First-principles data

r²SCAN predicts that Na2CdGeSe4 (space group I-42m, tetragonal) has an average volume per atom of 24.4 Å3/atom.
PET-MAD-S 1.6+D3(BJ) (machine-learned potential) predicts that MgTiF6 (magnesium fluorotitanate) (space group Fm-3m, cubic) has an average volume per atom of 14.1 Å3/atom.
r2SCAN+D4 predicts that Ba3MgO4 (space group Pm-3m, cubic) has an average volume per atom of 19.0 Å3/atom.
HSE06 gives LuAlTa2O8 (space group Imm2, orthorhombic) an average volume per atom of 11.5 Å3/atom.
vdW-DF3-opt1 predicts that ordered Sr2Zn0.5Cd0.5 (space group Cmmm, orthorhombic) has an average volume per atom of 36.4 Å3/atom.
vdW-DF2 gives SbSBr (antimony sulfide bromide) (space group C2/m, monoclinic) an average volume per atom of 30.9 Å3/atom. Experiment gives SbSBr (Pnma) a volume of 26.18 Å³/atom (diffraction).
HSE06 gives ordered Ge0.25Si0.75 (space group I-42d, tetragonal) an average volume per atom of 20.7 Å3/atom.
SCAN predicts that C40 CrSi2 (space group P6222) (-0.5% biaxial strain in the (0001) plane) has an average volume per atom of 11.5 Å3/atom. Measurements on unstrained CrSi2 (P6422) find a volume of 12.02 Å³/atom (diffraction).
N12 predicts that AgTaO3 (silver tantalate) (space group R-3c, rhombohedral) has an average volume per atom of 11.9 Å3/atom. Measurements on AgTaO3 (R3c) find a volume of 12.10 Å³/atom (diffraction).
HSE06 predicts that hexagonal tricobalt nitride (remark: doubtful) has an average volume per atom of 11.2 Å3/atom.
OFR2 gives ZrGe (zirconium monogermanide) (space group P63/mmc, hexagonal) an average volume per atom of 21.0 Å3/atom.
PBEsol predicts that FrOsF6 (space group R-3m, rhombohedral) (+2% biaxial strain in the (10-10) plane) has an average volume per atom of 20.3 Å3/atom.
BEEF-vdW predicts that TiZrSnSe6 (space group R3, rhombohedral) has an average volume per atom of 27.7 Å3/atom.
r²SCAN predicts that Cu2Si (space group R-3m, rhombohedral) has an average volume per atom of 12.9 Å3/atom.
MACE-MPA-0 (machine-learned potential) predicts that VWO5 (space group Amm2, orthorhombic) has an average volume per atom of 13.4 Å3/atom.
r²SCAN gives MgPd2Sn (space group Fm-3m, cubic) an average volume per atom of 16.7 Å3/atom.